Calculated properties

formula  space group  case  method  remark  result  measured
NaLiSe2  P63/mmc  on the lattice of NaLiS2  r2SCAN meta-GGA  -  mean distance to the closest neighbouring atom 2.602 Å; mean first-shell distance ⟨R⟩ for the Se site 2.443 Å  -
tetragonal PbSiGe₂  P4̄m2  on the lattice of SnSiGe2  DFT (PBEsol)  -  bulk modulus 69 GPa  -
Cd4SeTe3  Cc  -  LAK  doubtful: it includes the strain energy of another functional's geometry  energy difference ΔE with respect to the Cm arrangement having 42% dissimilar-atom pairs -1.337 meV/atom  -
rhombohedral zinc germanium nitride  R3m  +0.8% biaxial strain in the (0001) plane  DFT (PBE)  -  V/N 12.3 A^3/atom  unstrained ZnGeN2 (Pna21): volume = 11.40 Å³/atom (diffraction)
Ge2Si  C2/m  -  GFN1-xTB (tight binding)  -  transverse acoustic velocity vT in polycrystalline form 3.027 km s⁻¹; θD from the mean sound velocity 350.6 K  -
MnP-type chromium phosphide  -  -3% biaxial strain in the (100) plane  RPBE  -  V/N 12.0 A^3/atom  unstrained CrP (Pnma): volume = 12.47 Å³/atom (diffraction)
trigonal Zr₃Si₅C₈  P3m1  +2% uniaxial strain along [0001], other dimensions held  DFT (PBE)  -  lowest q = 0 optical phonon frequency ν_opt (minus sign if imaginary) -25.12 1/cm  -
trigonal calcium gadolinium gold antimonide Ca₂GdAu₁₄Sb  P3m1  -  PBE+U  -  formation energy per atom -0.42 eV atom⁻¹  -
orthorhombic manganese cobalt germanide Mn₃Co₃Ge₂  Amm2  -  DFT (PBE)  -  electronic density of states near the Fermi level (within about 0.2 eV) 1.122 states/eV per atom; spin polarisation near the Fermi level -15.19 %; maximum local spin moment 1.957 Bohr magnetons  -
orthorhombic ordered PbZr₀.₅Ti₀.₅O₃  Pmm2  +0.75% biaxial strain in the (010) plane  DFT-LDA  -  calculated band-gap energy 2.19 eV  -
Al2AsSb  P-4m2  -  DFT (PBEsol)  -  conduction-band effective mass 0.13 mₑ  -
monoclinic yttrium scandium nitride Y₃Sc₄N₇  C2/m  -3.6% biaxial strain in the (001) plane, other dimensions held  DFT (PBE)  -  ⟨σ∥⟩ (tension positive) -19.24 GPa  -